Calculations on PdRbCsSi₂ in P3m1, no. 156 with PET-OMat-S (machine-learned potential) yield a polycrystalline shear modulus in the Voigt-Reuss-Hill approximation of 8.36 GPa, a modulus of elasticity (Hill average) of 21.80 GPa, a C11 of 19.25 GPa, a C12 of 9.33 GPa, a C13 of 1.92 GPa and a C33 of 149.3 GPa. With DFT-PBEsol, we obtain for strontium orthovanadate (Sr₃V₂O₈) in C2, no. 5 a mean atomic volume of 14 Å^3/atom. In experiments on Sr3V2O8 (R-3m), the volume is 14.10 Å³/atom (diffraction). Calculations on CsRbV2N4 in F-43m (-1.2% biaxial strain in the (001) plane) with PET-OMat-S (machine-learned potential) yield a mean atomic volume of 18 Å^3/atom. With mBEEF, we obtain for ordered Ta₀.₄Nb₀.₆ in I4/mmm, no. 139 an electronic density of states near the Fermi level (within about 0.2 eV) of 1.430 states/eV per atom. Calculations on Sr₃B₂O₆ in R-3c, no. 167 with DFT-r2SCAN yield a polycrystalline shear modulus in the Voigt-Reuss-Hill approximation of 29.89 GPa, a modulus of elasticity (Hill average) of 80.03 GPa, a C11 of 198.8 GPa, a C12 of 105.7 GPa and a C13 of 42.09 GPa. Calculations on BaSiV₂O₈ in P-3m1, no. 164 with DFT-r2SCAN yield a C33 of 100.4 GPa, a C44 of 44.72 GPa, a Poisson's ratio νH in the Hill approximation of 0.265, an aggregate compressional wave velocity VP of 6.330 km s⁻¹, a transverse sound velocity vt of the polycrystalline aggregate of 3.580 km s⁻¹ and a ΘD (elastic) of 488.4 K. Calculations on ZrPdCoSi₂ in F222, no. 22 (F222 atomic arrangement) with DFT-r2SCAN yield an E_f of -0.7 eV atom⁻¹. Calculations on Ni₂LaMgSb₂ in P-3m1, no. 164 with MS0 yield a mean atomic volume of 20 Å^3/atom. With DFT-HSE06, we obtain for ordered AgAlSe₀.₅S₁.₅ in C2, no. 5 an E_f of -0.9 eV atom⁻¹. With PBEsol+DMFT, we obtain for CoIr₉Ru₂ in P4/mmm, no. 123 (at a pressure of 3 GPa) a long-time d-shell moment in the paramagnet (maximum over sites) of 0.387 Bohr magnetons, a highest instantaneous on-site magnetic moment of the d electrons of 1.567 Bohr magnetons and an effective mass enhancement of 1.139. Calculations on Be₃Zn₄Se₃Te₄ in R3m, no. 160 with DFT-PBEsol yield a mean atomic volume of 23 Å^3/atom. Calculations on Fe₂WCSn in P4/mmm, no. 123 (under biaxial strain of +1% in the (001) plane) with HISS yield a total magnetic moment per atom of 0.8 μB per atom. With DFT-HSE06, we obtain for Mg₃S₂Te in P-3m1, no. 164 (uniaxially strained by -1% along [11-20]) a mean atomic volume of 20 Å^3/atom. With GAM, we obtain for PbSb2S4 in R-3m a directional harmonic mean hole mass ⟨1/mh*⟩⁻¹ of 0.901 mₑ. With rev-vdW-DF2, we obtain for AlGaPbBr6 in R3 (-0.5% uniaxial strain along [11-20]) a CBM effective mass of 0.45 mₑ. Calculations on Ga₃NbSc₄ in I4/mmm, no. 139 with DFT-r2SCAN yield an E_f of -0.5 eV atom⁻¹.